| Compound | Symmetry | System | observed | Method | Mean atomic volume [A^3/atom] |
|---|---|---|---|---|---|
| NbAl2Mn3 | No. 123 | - | - | DFT-LDA | 13 |
| CuSiAsS | No. 160 | - | - | GGA-PBEsol | 19 |
| rhombohedral BiFeO3 | R3c | -1% biaxial strain in the (10-10) plane | unstrained BiFeO3 (R3c): volume 12.40 Å³/atom (10 K, diffraction) | HSE06 hybrid DFT | 12 |
| NaK3ZrSe4 | No. 215 | - | - | PET-OMat-S+D3(BJ) (machine-learned potential) | 51 |